PBEsol run on B2 YRh, uniaxial [001] strain of -2.25%, laterally clamped (remark: without LO-TO splitting) finished: highest optical phonon frequency at Γ = 154 cm⁻¹
r2SCAN run on cubic LiInPtSn (No. 216) (remark: without LO-TO splitting) finished: highest optical phonon frequency at Γ = 278 cm⁻¹
PET-MAD-S 1.6 (machine-learned potential) run on rutile SnO2 (P42/mnm), +1.5% biaxial strain in the (001) plane (remark: without LO-TO splitting) finished: highest optical phonon frequency at Γ = 734 cm⁻¹; vs observed: unstrained SnO2 (rutile, P42/mnm): highest zone-centre phonon = 776 cm⁻¹ (single crystal, B2g, Raman)
PBE+D3(BJ) run on BiSbSeTe2 (R3m), +0.75% biaxial strain in the (0001) plane (remark: without LO-TO splitting) finished: highest optical phonon frequency at Γ = 168 cm⁻¹
CHGNet 0.3.0+D3(BJ) (machine-learned potential) run on monoclinic SiBr₃ (No. 12), [100]–[010] shear strain: +3.38% (remark: without LO-TO splitting) finished: highest optical phonon frequency at Γ = 428 cm⁻¹
r2SCAN run on monoclinic ordered RuGe₀.₅Si₀.₅ (No. 4) (remark: without LO-TO splitting) finished: highest optical phonon frequency at Γ = 426 cm⁻¹
LDA run on TiN, +1.5% uniaxial deformation along [111] (remark: without LO-TO splitting) finished: highest optical phonon frequency at Γ = 546 cm⁻¹
SevenNet-0 (machine-learned potential) run on trigonal La₃ScO₆ (No. 156) (remark: without LO-TO splitting) finished: highest optical phonon frequency at Γ = 610 cm⁻¹
LDA run on Bi₂S₃, nanosheet (remark: without LO-TO splitting) finished: highest optical phonon frequency at Γ = 273 cm⁻¹
PBEsol run on rhombohedral CdSiN₂ (No. 160), ε_biax = -0.5% in the (0001) plane (remark: without LO-TO splitting) finished: highest optical phonon frequency at Γ = 1068 cm⁻¹
EAM (force field) run on PtCuNi (F-43m) (remark: without LO-TO splitting) finished: highest optical phonon frequency at Γ = 258 cm⁻¹
PBEsol run on epsilon-FeSi (P213), -1% biaxial strain in the (111) plane (remark: without LO-TO splitting) finished: highest optical phonon frequency at Γ = 494 cm⁻¹; vs observed: unstrained FeSi (cubic B20, P213): highest zone-centre phonon = 436 cm⁻¹ (Raman scattering)
SevenNet-0 (machine-learned potential) run on hexagonal FeCo₉ (No. 187) (remark: without LO-TO splitting) finished: highest optical phonon frequency at Γ = 290 cm⁻¹
PET-OMAD-S (machine-learned potential) run on CuPt-ordered InGaAs2 (R3m) (remark: without LO-TO splitting) finished: highest optical phonon frequency at Γ = 240 cm⁻¹
r2SCAN run on C40 CrSi₂, (0001)-plane biaxial strain: -2.25%, cell clamped out of plane (remark: without LO-TO splitting) finished: highest optical phonon frequency at Γ = 522 cm⁻¹; vs observed: CrSi2 (P6222): highest zone-centre phonon = 456 cm⁻¹ (the highest Raman-active mode, at 295 K, by Raman spectroscopy, on a single crystal)
rev-vdW-DF2 run on 2H-WTe₂ (remark: without LO-TO splitting) finished: highest optical phonon frequency at Γ = 239 cm⁻¹